DFT results

Rb2SnCl6 (P-3m1) | GW (G0W0@HSE06) | theoretical direct band gap: 5.676 eV [experiment: Rb2SnCl6 (Fm-3m): optical gap = 4.42 eV (powder, diffuse reflectance)]
Hf2Na2O5 (#12) | DFT (r2SCAN) | unit-cell parameter a: 12.62 Å | lattice parameter b: 3.857 Å | lattice parameter c: 6.078 Å | crystal density: 5.432 g cm⁻³ | average nearest-neighbor distance ⟨dNN⟩: 2.014 Å | conventional unit cell angle β: 93.71 deg
ScAlTe3 (P21/m) | DFT (PBEsol) | B0: 24 GPa
Cu2SrBa3O4Se2 (#107) | DFT (PBEsol) | B0: 68 GPa
zinc metavanadate (#38), pressurized to 4 GPa | DFT (r2SCAN) | relative volume change: -5.079 %
lithium calcium borate (#2) | DFT (PBEsol) | volume: 11 Å^3/atom [experiment: LiCaBO3 (Pbca): volume = 10.30 Å³/atom (diffraction)]
FeTa5 (#123), (100) biaxial strain, ε = +2.4% | HSEsol | volume: 17 Å^3/atom
SnMn5 (#65) | DFT (PBEsol) | lowest zone-center optical phonon frequency (negative if imaginary): 145.4 cm-1